Computed values

Within MACE-MPA-0 (machine-learned potential), Al2TaC3 (space group P-3m1) (+1% biaxial strain in the (10-10) plane) (remark: without LO-TO splitting) is found to have a maximum zone-center phonon frequency (no LO-TO splitting) of 591 cm^-1.
Within r2SCAN+D3(BJ), KLaGe₂O₆ (space group Imm2, No. 44) (remark: without LO-TO splitting) is found to have a maximum zone-center phonon frequency (no LO-TO splitting) of 821 cm^-1.
chalcopyrite zinc germanium arsenide was studied in SevenNet-0 (machine-learned potential) (remark: without LO-TO splitting), where its maximum zone-center phonon frequency (no LO-TO splitting) equals 227 cm^-1. Experiment gives ZnGeAs2 (I-42d) a highest zone-centre phonon of 276 cm⁻¹ (room-temperature micro-Raman).
NaH₂N (space group P-42₁m, No. 113) was studied in PBEsol+D3(BJ) (remark: without LO-TO splitting), where its maximum zone-center phonon frequency (no LO-TO splitting) equals 3202 cm^-1. As measured, NaH2N (Fddd) has a highest zone-centre phonon of 3258 cm⁻¹ (powder, 295 K, Raman spectroscopy).